With r²SCAN+rVV10, we obtain for RbAuI2 (I4/mcm, tetragonal) an E_f of -0.9 eV/atom.
With DFT (PBE), we obtain for YF3 (Pm-3m, cubic) a volume of 21 Å³/atom. As measured, YF3 (Pnma) has a volume of 11.95 Å³/atom (diffraction).
Calculations on CsNa2VO4 (I-42m, tetragonal) with DFT (r2SCAN) yield a calculated energy band gap of 4.0 eV.
With r²SCAN with spin-orbit coupling, we obtain for Tl2PtF6 (Fm-3m, cubic) a valley splitting Δv of the valence band edge at the r²SCAN level of 0.000 meV.
With r²SCAN+rVV10, we obtain for Ag2HgSiTe4 (Pmn21, orthorhombic) a shear modulus of 14 GPa and a Young modulus of 38 GPa.
With hybrid DFT (HSE06), we obtain for Ta2O5 (I41/amd, tetragonal) a calculated minimum direct band gap of 4.32 eV. In experiments on Ta2O5 (Amm2), the band gap is 4.0 eV (powder, diffuse reflectance).
Calculations on TiAl2Si (I-4m2, tetragonal) with DFT (r2SCAN) yield a crystallographic density Dx of 3.69 g cm⁻³, a decomposition energy (negative if stable) of 17 meV/atom, an atomization energy per atom of 4.55 eV/atom and a D(EF) of 0.22 per eV per atom.
With DFT (r2SCAN), we obtain for NaCu4Se4 (P63/mmc) a crystallographic density Dx of 5.59 g cm⁻³, an atomization energy per atom of 3.36 eV/atom and a D(EF) of 0.26 per eV per atom.